{"formula": "Ga5As4Sb", "sg": "Cm, no. 8", "case": "under uniaxial strain of +1.5% in the [010] direction", "xc": "PW91", "calculated energy band gap [eV]": 0.15}
{"formula": "Al2AsP", "sg": "P3m1, no. 156", "case": "-1.5% isotropic strain within the (10-10) plane", "xc": "HSE06@PBE", "calculated energy band gap [eV]": 2.18}
{"formula": "SnZrBa2O6", "sg": "P4/mmm, no. 123", "case": "+3.6% isotropic strain within the (110) plane", "xc": "HSE06@PBE", "calculated energy band gap [eV]": 4.60, "experiment": "unstrained BaZr0.5Sn0.5O3 (alloy, Pm-3m): band gap = 4.2 eV (UV-vis diffuse reflectance at room temperature)"}
{"formula": "Al10CuTa", "sg": "R-3, no. 148", "xc": "rSCAN", "calculated energy band gap [eV]": 0.00}
{"formula": "ZnSn2CdO4", "sg": "P4mm, no. 99", "case": "lattice parameters set to CuSn2ZnO4 values", "xc": "rev-vdW-DF2", "calculated energy band gap [eV]": 0.89}
{"formula": "BiTeCl", "sg": "P63mc, no. 186", "xc": "HSEsol", "calculated energy band gap [eV]": 1.70, "experiment": "band gap = 0.77 eV (an absorption edge that doping may raise slightly, at 5 K, by infrared transmission, on thin flakes)"}
{"formula": "cubic perovskite TiSrO3", "xc": "LAK", "calculated energy band gap [eV]": 2.38, "experiment": "band gap = 3.2 eV (298 K)"}
{"formula": "YReOs2Si2", "sg": "Cmmm", "case": "at 4.5 GPa", "xc": "optB86b-vdW", "calculated energy band gap [eV]": 0.00}